DFT results

Crystal & Symmetry & Theory & Calculated band gap [eV] & measured \\
\hline
ordered Mg$_{0.5}$Zn$_{0.5}$O & No. 21 & PBEsol & 1.92 & Mg0.5Zn0.5O (alloy, P63mc): band gap = 4.5 eV (film) \\